Simulation summary

CaNi2Zn5 (space group Immm)
functional: r2SCAN meta-GGA
elastic stiffness C11: 95.4 GPa
elastic stiffness C12: 50.3 GPa
elastic stiffness C13: 47.9 GPa
elastic stiffness C22: 139 GPa
elastic stiffness C23: 54.7 GPa
elastic stiffness C33: 90.9 GPa

Rb2NbCl5F (space group I4mm)
functional: HSE06 hybrid DFT
calculated E_gap: 2.1 eV

SrPtAl (space group Pbcm)
functional: r2SCAN meta-GGA
resistivity–mean free path product along the worst axis: 78.6 ×10⁻¹⁶ Ω m²

Tl2TmYS4 (space group P2/m)
functional: r2SCAN+rVV10
average Bader charge of Tl: 0.62 e
average Bader charge of Tm: 1.97 e
average Bader charge of Y: 2.02 e
average Bader charge of S: -1.30 e

Li3Tl2Br5 (space group C2/m)
functional: r2SCAN+rVV10
electron effective mass along [010]: 0.48 mₑ
electron effective mass in a direction tilted 7 degrees from the a axis: 0.67 mₑ
electron effective mass in a direction tilted 7 degrees from the perpendicular to the ab plane: 0.89 mₑ

potassium tetraselenoantimonate (K3SbSe4) (space group R3c)
functional: r2SCAN+rVV10
distance between the nearest antimony and selenium atoms: 2.49 Å
distance between the nearest potassium and selenium atoms: 3.24 Å

BaAuGa2Ge (space group I4mm)
functional: r2SCAN meta-GGA
average QTAIM atomic volume of Ba: 25.6 Å3
average QTAIM atomic volume of Au: 26.8 Å3
average QTAIM atomic volume of Ga: 18.4 Å3
average QTAIM atomic volume of Ge: 24.2 Å3

Ni5Ir (space group C2/m)
functional: r2SCAN meta-GGA
cell volume per atom: 11 Å^3/atom

LaNiNpO6 (space group P-31c)
functional: r2SCAN+U shifted to the HSE06 gap
long-wavelength refractive index: 2.17
optical dielectric constant: 4.72
refractive index at a wavelength of 589 nm: 2.28
long-wavelength refractive-index anisotropy: 0.081
birefringence (λ = 589 nm): 0.105
lowest photon energy with direct absorption coefficient α_dir ≥ 1 μm⁻¹: 2.55 eV

TiSnO3 (space group P21/m)
functional: r2SCAN+rVV10
hydrostatic pressure coefficient of the energy gap: -54.6 meV/GPa
calculated band gap volume deformation potential: 2.56 eV
calculated slope of the minimum direct gap vs. ln(V/V_0): 1.49 eV
hydrostatic bulk modulus: 46.8 GPa
measured: TiSnO3 (R-3): bulk modulus 23 GPa (synchrotron powder diffraction in a diamond anvil cell to 19 GPa)

potassium chromite (KCrO2) (space group P63/mmc)
functional: HSE06 hybrid DFT
largest magnitude of the magnetisation integrated over one Cr-centred atomic sphere: 2.50 μB

MnTi2Te6 (space group P-3m1)
functional: r2SCAN+rVV10
average QTAIM atomic volume of Mn: 12.0 Å3
average QTAIM atomic volume of Ti: 11.0 Å3
average QTAIM atomic volume of Te: 35.2 Å3

Ti4C3N (space group Pm-3m)
functional: r2SCAN meta-GGA
ε_2 at 0.5 eV excluding the intraband (Drude) term: 40
ε_2 at 0.75 eV excluding the intraband (Drude) term: 17
ε_2 at 1 eV excluding the intraband (Drude) term: 10
ε_2 at 1.25 eV excluding the intraband (Drude) term: 9.0
ε_2 at 1.5 eV excluding the intraband (Drude) term: 11
ε_2 at 2 eV excluding the intraband (Drude) term: 11

ordered Mg0.5Zn0.5Sn (space group P4/mmm)
functional: r2SCAN meta-GGA
average Bader charge of Mg: 1.53 e
average Bader charge of Zn: -0.15 e
average Bader charge of Sn: -0.69 e

MgPd2Sn (space group P4/mmm)
functional: r2SCAN meta-GGA
unsigned quadrupole coupling constant (QCC) of Pd: 47.1 MHz
Pd NQR frequency ν_NQR (highest line): 13.7 MHz
electric field gradient V_zz at Sn: 8.24 ×10²¹ V/m²
tin electric field gradient (EFG) asymmetry parameter: 0.00

RbCa2PuCl8 (space group P2/m)
functional: r2SCAN+U
energy above hull (E_hull): 62 meV/atom
calculated density: 3.08 g/cc